First-principles data

BEEF-vdW gives Ge3Ta2 (space group C2/m, No. 12) (remark: doubtful: it includes the strain energy of another functional's geometry) a ΔH_f of -0.04 eV/atom.
hybrid DFT (HSE06) gives As2FeNaO6 (space group R3, No. 146) (remark: not the ground state) a ΔH_f of -1.42 eV/atom.
MACE-MPA-0 (machine-learned potential) predicts that Bi4Cd2GeSn (space group Ama2, No. 40) has a ΔH_f of 0.13 eV/atom.
MS-PBEl predicts that Sc2Ni3MnGe4 (space group P-4m2) (remark: doubtful: it includes the strain energy of another functional's geometry) has a ΔH_f of -0.60 eV/atom.
hybrid DFT (HSE06) gives Cd2Mg3Se6Zn (space group P3m1, No. 156) a ΔH_f of -1.09 eV/atom.
r²SCAN+D3(BJ) gives S5Sn4Te3 (space group P3m1, No. 156) a ΔH_f of -0.34 eV/atom.
r²SCAN+rVV10 predicts that MnIr2 (space group C2/m) (remark: not the ground state; doubtful: it includes the strain energy of another functional's geometry) has a ΔH_f of 0.01 eV/atom.
DFT (PBEsol) gives CNb6 (space group P-31m, No. 162) a ΔH_f of 0.00 eV/atom.
BEEF-vdW gives BiGaGeSe (space group P3m1, No. 156) a ΔH_f of -0.19 eV/atom.
TM predicts that AgAuCs6Se2 (space group P-6m2, No. 187) has a ΔH_f of -0.43 eV/atom.
MACE-MPA-0 (machine-learned potential) gives Ge3O8Sn5 (space group P4mm, No. 99) (P4mm order with 50% unlike pairs) (remark: doubtful: it includes the strain energy of another functional's geometry) a ΔH_f of -1.26 eV/atom.
r²SCAN+D3(BJ) gives Mo2Se8Zr (space group C2/m, No. 12) a ΔH_f of -0.45 eV/atom.
DFT (PBEsol) predicts that Ba2Rh2Zn (space group Immm, No. 71) has a ΔH_f of -0.26 eV/atom.
PET-MAD-S 1.6 (machine-learned potential) predicts that TaV7 (space group I4/mmm, No. 139) has a ΔH_f of 0.01 eV/atom.
hybrid DFT (HSE06) predicts that Pt3V (space group P63/mmc, No. 194) (remark: doubtful: the run may have ended in a false, metastable or unconverged electronic or spin state) has a ΔH_f of -0.58 eV/atom. When Pt3V (I4/mmm) is measured, the formation enthalpy is -110 kJ/mol, or -0.284 eV/atom (direct synthesis calorimetry at 1473 K).
hybrid DFT (HSE06) gives BiInSn (space group I4mm, No. 107) (remark: doubtful: it includes the strain energy of another functional's geometry) a ΔH_f of 0.12 eV/atom.
optB86b-vdW predicts that tantalum disulfide (space group P42/mnm, No. 136) (remark: doubtful: it includes the strain energy of another functional's geometry) has a ΔH_f of -1.04 eV/atom. In the lab, TaS2 (P63/mmc) shows a formation enthalpy of -354 kJ/mol, or -1.223 eV/atom (powder, Kubaschewski's thermochemical tables).
SOGGA gives HgTi2Zr2 (space group Cmmm, No. 65) a ΔH_f of -0.08 eV/atom.
DFT (r2SCAN) gives Ca2NiCu3Ga4 (space group P-4m2) a ΔH_f of -0.36 eV/atom.
hybrid DFT (HSE06) predicts that CaMgSb (space group I4/mmm) (remark: doubtful: it includes the strain energy of another functional's geometry) has a ΔH_f of -0.82 eV/atom.
DFT (r2SCAN) predicts that Ru5Ti3 (space group Cmmm, No. 65) (remark: doubtful: it includes the strain energy of another functional's geometry) has a ΔH_f of -0.47 eV/atom.
DFT (PBEsol) gives Co5CuPt (space group I4mm, No. 107) a ΔH_f of 0.06 eV/atom.
SCAN+rVV10 gives PtMo2Se4Te2 (space group P-6m2) a ΔH_f of -0.43 eV/atom.
DFT (r2SCAN) predicts that Al2Au2C3 (space group R3m, No. 160) has a ΔH_f of 0.75 eV/atom.
vdW-DF2 predicts that C4N5Te3 (space group P-1, No. 2) (remark: doubtful: it includes the strain energy of another functional's geometry) has a ΔH_f of 0.59 eV/atom.
MACE-MPA-0 (machine-learned potential) gives Pb2HfSnO6 (space group P4/mmm) a ΔH_f of -2.11 eV/atom.
r²SCAN+rVV10 gives In2Se3Ti (space group P21/m, No. 11) a ΔH_f of -0.81 eV/atom.
DFT (r2SCAN) predicts that BaHfS4Sr (space group P21/m, No. 11) has a ΔH_f of -2.14 eV/atom.
rVV10 gives CH8N4O4S (space group P-1, No. 2) a ΔH_f of -0.64 eV/atom.
DFT (PBEsol) predicts that Zr2Mo3Ni (space group R-3m) has a ΔH_f of -0.15 eV/atom.
DFT (PBEsol) predicts that Co8InGaAl6 (space group Fmmm) has a ΔH_f of -0.47 eV/atom.
DFT (LDA) predicts that Hf3PtSe8 (space group P-3m1, No. 164) (remark: doubtful: it includes the strain energy of another functional's geometry) has a ΔH_f of -1.08 eV/atom.